{"formula": "Cu3Ni", "sg": "Pm-3m", "xc": "SevenNet-l3i5 (machine-learned potential)", "volume [Å³ per atom]": 11.6}
{"formula": "Sn2GeSiO8", "sg": "Cmmm", "case": "Sb(Sn) defect, 1 out of 4", "xc": "r2SCAN meta-GGA", "lattice constant a [Å]": 6.396, "lattice constant b [Å]": 6.502, "lattice constant c [Å]": 6.042, "mean distance from the doped site to its 6 nearest neighbours [Å]": 2.058, "change in volume per atom [%]": 1.739}
{"formula": "Pb2LaNbS3O3", "sg": "Pmm2", "xc": "DFT (PBEsol)", "remark": "doubtful", "mean electron mass [electron masses]": 0.69}
{"formula": "Al2GeSiO7", "sg": "Cm", "case": "(010) surface, t_film = 7.8 Å", "xc": "MACE-MPA-0 (machine-learned potential)", "surface energy [J/m²]": 1.59}
{"formula": "face-centered cubic Cu", "case": "(110) surface, t_film = 3.9 Å", "xc": "DFT (PBE)", "mean distance to the nearest neighbour [Å]": 2.480, "distance between the film's outermost nuclei [Å]": 2.448, "shortest distance between two atoms [Å]": 2.448}
{"formula": "ordered Ga0.5Al0.5P", "sg": "R3m", "case": "Ga(P)[0] defect (next to 1 Al and 3 Ga), 28-atom host supercell", "xc": "DFT (PBE)", "remark": "doubtful: the moment doesn't fit the electron count, so bands are partly filled on this k-mesh", "net spin moment of the cell [μB]": 1.778, "largest spin moment on one atom [μB]": 0.208}
{"formula": "calcite-type GaBO3", "case": "V(Ga)[0] defect, 40-atom host supercell", "xc": "HSE06 hybrid DFT", "calculated widest gap near the Fermi level [eV]": 4.751, "calculated gap between filled and empty levels [eV]": 0.000, "net spin moment of the cell [μB]": 3, "largest spin moment on one atom [μB]": 0.254}
{"formula": "HgZnTeSe", "sg": "P3m1", "xc": "PET-OMAD-S+D3(BJ) (machine-learned potential)", "elastic constant C44 [GPa]": 13.13, "Poisson's ratio (Hill average)": 0.396, "longitudinal speed of sound in a polycrystal [km/s]": 3.043, "transverse speed of sound in a polycrystal [km/s]": 1.265, "elastic Debye temperature [K]": 141.6}
{"formula": "Ti2SiGe", "sg": "C2/m", "case": "(100) surface, 6.6 Å film", "xc": "DFT (PBE)", "density of states within about 0.2 eV of the Fermi level [states/eV per atom]": 0.682}
{"formula": "Co", "sg": "Fm-3m", "case": "(110) surface, t_film = 7.5 Å", "xc": "DFT-LDA", "surface energy [J/m²]": 3.15, "observed": "Co (Fm-3m): mean surface energy = 2.282 J/m² (high temperature, near melting point)"}
{"formula": "Rh", "sg": "Fm-3m", "xc": "PW91", "density of states within about 0.2 eV of the Fermi level [states/eV per atom]": 1.391, "mean Fermi velocity [10⁵ m/s]": 5.787}
{"formula": "Li2Fe2CS", "sg": "P4mm", "case": "As(C) defect, 1 out of 4", "xc": "SevenNet-0 (machine-learned potential)", "remark": "doubtful: it relaxed to a cell whose proportions differ from the given one's by over 8%", "substitution energy [eV]": -1.78}
{"formula": "TlI", "sg": "Fm-3m", "case": "(001) surface, t_film = 7.1 Å", "xc": "SCAN", "electron affinity [eV]": 2.60, "observed": "TlI (Cmcm): electron affinity = 3 eV (p-type)"}
{"formula": "CoPtSi2", "sg": "P21", "case": "(001) surface, t_film = 4.8 Å", "xc": "DFT (PBEsol)", "remark": "doubtful: it includes the strain energy of another functional's geometry", "surface energy [J/m²]": 1.19}
{"formula": "NaNbO3", "sg": "R3c", "case": "Mo substituting for Nb, 1 in 6", "xc": "DFT (PBE)", "lattice constant a [Å]": 5.527, "lattice constant c [Å]": 13.73, "mean distance from the doped site to its 3 nearest neighbours [Å]": 1.895, "change in volume per atom [%]": -1.335}
{"formula": "lautite (CuAsS)", "case": "Cu(As)[0] defect, 24-atom host supercell", "xc": "DFT (PBEsol)", "density of states within about 0.4 eV of the Fermi level [states/eV per atom]": 0.274}
{"formula": "Mo", "case": "(110)-oriented film, ~9 Å thick, outermost Mo replaced by Fe", "xc": "DFT (PBEsol)", "net moment [μB per atom]": 1.27}
{"formula": "Li2ClBr", "sg": "P3m1", "case": "(11-20) surface, 12.0 Å film", "xc": "DFT (PBE)", "remark": "doubtful: it includes the strain energy of another functional's geometry", "surface energy [J/m²]": 0.16}
{"formula": "NiB", "sg": "Cmcm", "case": "(001) surface, t_film = 4.5 Å", "xc": "DFT (PBEsol)", "density of states within about 0.2 eV of the Fermi level [states/eV per atom]": 0.346}
{"formula": "PbSnSeTe", "sg": "R3m", "xc": "HSEsol", "calculated band gap [eV]": 0.25}
{"formula": "CoAuInBi", "sg": "Pmn21", "xc": "PET-OMat-S (machine-learned potential)", "remark": "doubtful: it relaxed to a cell whose proportions differ from the given one's by over 8%; without LO-TO splitting", "top optical phonon [cm⁻¹]": 189}
{"formula": "NaBaP", "sg": "P-62m", "xc": "r2SCAN+SOC", "energy of formation [eV per atom]": -0.98}
{"formula": "SnS", "sg": "Pnma", "case": "(010) surface, t_film = 4.0 Å", "xc": "DFT-LDA", "calculated band gap [eV]": 1.14, "observed": "bulk SnS (Pnma): band gap = 1.1 eV"}
{"formula": "Al2GaP3", "sg": "P3m1", "case": "Si(Al) defect (site 2 of 2), 1 out of 8", "xc": "DFT (PBE)", "substitution energy [eV]": 1.76}
{"formula": "CdGa2S4", "sg": "Ama2", "xc": "r2SCAN meta-GGA", "volume [Å³ per atom]": 22.9, "observed": "CdGa2S4 (I-4): volume = 22.37 Å³/atom (diffraction)"}
{"formula": "BN", "case": "Si(B) defect in a sheet, 1 out of 16", "xc": "DFT (PBEsol)", "substitution energy [eV]": 3.07}
{"formula": "SbVSe4", "case": "free-standing 2D crystal", "xc": "DFT (PBEsol)", "lattice constant a [Å]": 3.525, "lattice constant b [Å]": 6.635, "mean distance to the nearest neighbour [Å]": 2.516, "height between the outermost atoms [Å]": 3.083, "mean distance from Se to its 3 nearest neighbours [Å]": 2.610}
{"formula": "ε-InSe", "sg": "P-6m2", "case": "sheet, 2 layers", "xc": "PBE+D3(BJ)", "mean distance to the nearest neighbour [Å]": 2.656, "height between the outermost atoms [Å]": 13.70, "mean spacing of the layers [Å]": 8.326}
{"formula": "ordered Cd0.5Zn0.5", "case": "(11-20)-oriented film, ~9 Å thick, outermost Cd replaced by Ag", "xc": "DFT (PBE)", "work function [eV]": 3.89}
{"formula": "orthorhombic tridymite (SiO2)", "sg": "C2221", "case": "(110) surface, t_film = 8.8 Å", "xc": "SevenNet-0 (machine-learned potential)", "surface energy [J/m²]": 1.46, "observed": "SiO2 (amorphous): mean surface energy = 0.27 J/m² (surface enthalpy)"}
{"formula": "BiNbC2", "sg": "R3m", "case": "free-standing 2D crystal, 3-layer slab", "xc": "DFT (PBE)", "remark": "doubtful", "work function [eV]": 5.78}
{"formula": "ordered GaP0.5Sb0.5", "sg": "P3m1", "xc": "r2SCAN+D3(BJ)", "calculated band gap [eV]": 0.00}